Computed values

With GGA-PBEsol, we obtain for MoRu (P-3m1) an E_form of 0.18 eV/atom. With GGA-PBE, we obtain for Sn2HfTiO6 (Pmm2) (remark: doubtful) a CBM effective mass of 0.54 mₑ. Calculations on spinel manganese gallium oxide with r²SCAN yield a largest atomic spin magnetic moment of 4.480 μ_B. As measured, it has an ordered moment of 3.6 μB (cubic, for Mn, 4.2 K). With GGA-PBEsol, we obtain for AlCo2Ta (P4/mmm) a c12 of 121.4 GPa, a c13 of 180.9 GPa, a c44 of 111.4 GPa, a largest atomic spin magnetic moment of 0.725 μ_B, a Poisson's ratio (Hill) of 0.350 and a v_L (polycrystal) of 5.204 km s⁻¹. In experiments on AlCo2Ta (Fm-3m), the ordered moment is 0.75 μB (for Co). Calculations on Zr3Ge3N8 (R3) with MACE-MPA-0 (machine-learned potential) yield a c44 of 38.70 GPa, a Poisson's ratio (Hill) of 0.321, a v_L (polycrystal) of 5.613 km s⁻¹, a S-wave velocity of the polycrystalline material of 2.884 km s⁻¹ and a Debye temperature from elastic constants of 409.1 K. Calculations on Co5Cu (P-6m2) with GGA-PBE yield a net magnetic moment μ of 1.33 μB per atom. Calculations on Ag3Cu3Sn2 (Pm) with SevenNet-0 (machine-learned potential) (remark: doubtful: it relaxed to a cell whose proportions differ from the given one's by over 8%) yield an E_form of 0.02 eV/atom. With TPSS, we obtain for TaNb3S8 (R3m) (remark: doubtful) a density of states within about 0.4 eV of the Fermi energy of 0.639 states/eV per atom.